* Y2CrN (R-3m), +1.5% biaxial strain in the (0001) plane: HSE12s cell volume per atom 21.5 A^3/atom
* Ba2CoAgN (P4/mmm): r2SCAN cell volume per atom 23.7 A^3/atom
* CaCuIn2 (Cmcm), 2 GPa: HISS cell volume per atom 21.7 A^3/atom; vs expt.: CaCuIn2 (Cmcm) at ambient pressure: volume 22.09 Å³/atom (diffraction)
* BaCu (R-3m): rSCAN cell volume per atom 36.0 A^3/atom
* Co2InGe2 (P-3m1): vdW-DF-C09 cell volume per atom 15.3 A^3/atom
* double perovskite Sr2AlTaO6, 2 GPa: vdW-DF-C09 cell volume per atom 11.7 A^3/atom
* ScAsO4 (Pbcn): r2SCAN cell volume per atom 10.7 A^3/atom
* scheelite-type CaMoO4 (I41/a), -1% biaxial strain in the (001) plane: PBEsol cell volume per atom 12.6 A^3/atom; vs expt.: unstrained CaMoO4 (I41/a): volume 12.98 Å³/atom (diffraction)
* TiTaAl6 (P4/mmm): PBEsol cell volume per atom 15.6 A^3/atom
* Sc4Ag4AlGa3 (Imm2): r2SCAN+rVV10 cell volume per atom 18.3 A^3/atom
* Tl2ThSnS4 (P2/m): PBEsol cell volume per atom 27.0 A^3/atom
* Hg3Te2Cl2 (I213): PBEsol cell volume per atom 29.0 A^3/atom; vs expt.: volume 29.01 Å³/atom (diffraction)
* WPd2Ag (P4/mmm), ε_biax = +0.75% in the (001) plane: HSE06 cell volume per atom 15.6 A^3/atom
* BaMgAlSn2 (I-4m2): r2SCAN cell volume per atom 28.5 A^3/atom
* CoIr5 (P4/mmm): HSE06 cell volume per atom 13.8 A^3/atom
* zinc-blende CoN, 12 GPa: HSE06 cell volume per atom 8.9 A^3/atom